DFT results

1. ordered Sc<sub>0.5</sub>Al<sub>0.5</sub>BN<sub>2</sub> (space group P1), P1 chemical order, 67% hetero-pairs: DFT (LDA) hole eff. mass (directional harmonic avg.) 1.202 m_e
2. tantalum nickel sulfide (space group Cmcm), +0.5% biaxial strain parallel to (010): DFT (LDA) volume 18 Å3/atom
3. L12 Ni<sub>3</sub>Ti: AM05 volume 11 Å3/atom [experiment: Ni3Ti (P63/mmc): volume = 11.67 Å³/atom (diffraction)]
4. cubic perovskite silver tantalate, constrained to the KTaO<sub>3</sub> lattice: DFT-PBE (remark: without LO-TO splitting) top zone-centre optical mode 491 1/cm
5. ordered In<sub>0.2</sub>Ga<sub>0.8</sub>P<sub>0.6</sub>As<sub>0.4</sub> (space group R3m): AM05 (remark: doubtful: it includes the strain energy of another functional's geometry) heat of formation -0.3 eV atom⁻¹
6. ordered Sn<sub>0.5</sub>Ge<sub>0.125</sub>Si<sub>0.375</sub> (space group Pm): DFT-r2SCAN calculated electronic band gap 0.0 eV
7. GaInO<sub>3</sub> (space group C2/m): DFT-PBEsol volume 12 Å3/atom [experiment: GaInO3 (P63/mmc): volume = 11.42 Å³/atom (diffraction)]
8. GeO<sub>3</sub>Ti (space group P4mm): DFT-PBE minimum optical phonon frequency ω<sub>min</sub> at the Γ point (imaginary modes negative) -94.27 1/cm, mean electronic dielectric constant ε<sub>∞</sub> 5.803, mean long-wavelength refractive index 2.409, Δn (n<sub>e</sub> − n<sub>o</sub>) -0.027
9. CdGaS<sub>4</sub>Sb (space group I-4): PET-OMAD-S (machine-learned potential) elastic tensor component C<sub>11</sub> 42.10 GPa, elastic tensor component C<sub>12</sub> 33.04 GPa, elastic tensor component C<sub>13</sub> 20.16 GPa, elastic tensor component C<sub>33</sub> 37.00 GPa, elastic tensor component C<sub>44</sub> -53.84 GPa
10. ordered PbSe<sub>0.25</sub>Te<sub>0.75</sub> (space group P4/mmm): LAK calculated electronic band gap 0.8 eV
11. ordered SrZr<sub>0.5</sub>Ti<sub>0.5</sub>O<sub>3</sub> (space group Amm2): PBEsol0 calculated E<sub>g</sub>^dir 5.537 eV
12. ordered Ge<sub>0.5</sub>Si<sub>0.5</sub>OS (space group C2): HSE06@PBE calculated E<sub>g</sub>^dir 3.573 eV
13. Si<sub>5</sub>Sn (space group P3m1), -2.4% biaxial strain parallel to (0001): GFN1-xTB (tight binding) minimum optical phonon frequency ω<sub>min</sub> at the Γ point (imaginary modes negative) 47.93 1/cm
14. ordered Al<sub>0.75</sub>Ga<sub>0.25</sub>P (space group Cm), +1.2% strain applied along the [010] axis: DFT-PBE calculated E<sub>g</sub>^dir 1.669 eV
15. ZnCdBi4O12 (space group Pm), -1.6% biaxial strain in the (100) plane: DFT-PBE longest Zn–neighbour distance in the first coordination sphere 2.316 Å, lattice strain perpendicular to the (100) planes 1.296 %
16. CuY (space group Pm-3m): DFT-PBEsol (remark: without LO-TO splitting) top zone-centre optical mode 164 1/cm
17. B<sub>8</sub>MnW (space group P2/m): DFT-PBEsol net spin moment 0.1 μB/atom
18. AlInMn (space group Fmmm): DFT-PBEsol longest In–neighbour distance in the first coordination sphere 3.116 Å
19. CO<sub>8</sub>Si<sub>3</sub> (space group Cmmm): GW (G₀W₀@PBEsol) calculated electronic band gap 4.0 eV
20. ordered Cd<sub>0.75</sub>Zn<sub>0.25</sub>S (space group P-43m), -0.5% biaxial strain parallel to (001): PET-OMat-S (machine-learned potential) volume 24 Å3/atom
21. B<sub>2</sub>CrNi<sub>2</sub>Ti (space group P-62m): DFT-PBE heat of formation -0.5 eV atom⁻¹
22. Ba<sub>4</sub>O<sub>10</sub>Ti<sub>3</sub> (space group Cmce), at a pressure of 9 GPa: DFT-r2SCAN longest Ba–neighbour distance in the first coordination sphere 2.804 Å, volumetric change -5.656 %
23. aluminium nitride: PET-MAD-S 1.6 (machine-learned potential) bulk elastic modulus 193 GPa [experiment: bulk modulus = 207.9 GPa (hexagonal)]
24. Al<sub>2</sub>As<sub>5</sub>B<sub>2</sub>In<sub>4</sub>Sb<sub>3</sub> (space group Pm): DFT-PBEsol relative energy vs. Amm2 ordering 11.18 meV per atom
25. Ag<sub>2</sub>GePbSe<sub>4</sub> (space group Ama2), constrained to the Ag<sub>2</sub>PbGeS<sub>4</sub> lattice: DFT-r2SCAN avg. NN distance r<sub>NN</sub> 2.488 Å, average distance from the Se site to its first coordination shell 2.528 Å
26. HfSSe, 2D slab: HSEsol (remark: doubtful) ionization energy 6.1 eV
27. MgMn2O4 (space group I41/a): r2SCAN0 (remark: not the ground state) calculated electronic band gap 3.6 eV
28. Sn4SiGe5 (space group Imm2), +3% uniaxial strain along [010]: DFT-PBE DOS near E<sub>F</sub> (about ±0.2 eV) 0.122 states/eV per atom, strain energy E<sub>s</sub> 5.719 meV per atom, uniaxial stress (+ tensile, − compressive) 2.083 GPa
29. RbYSn2O6 (space group I-42m), on the lattice of CsYSn2O6: DFT-PBEsol avg. NN distance r<sub>NN</sub> 2.189 Å, avg. NN distance at the Rb site (12 neighbors) 2.922 Å
30. Mn<sub>3</sub>S<sub>4</sub> (space group Fd-3m), +3.6% biaxial strain parallel to (111): MACE-MPA-0 (machine-learned potential) strain energy E<sub>s</sub> 8.662 meV per atom, mean biaxial stress (tension positive) 1.900 GPa
31. Cl<sub>6</sub>Mg<sub>2</sub>Zn, 2D slab: HSE06@PBE electron affinity (EA) 2.8 eV
32. CoRh3 (space group Cmmm), on the lattice of CoCu3: vdW-DF-C09 net spin moment 0.4 μB/atom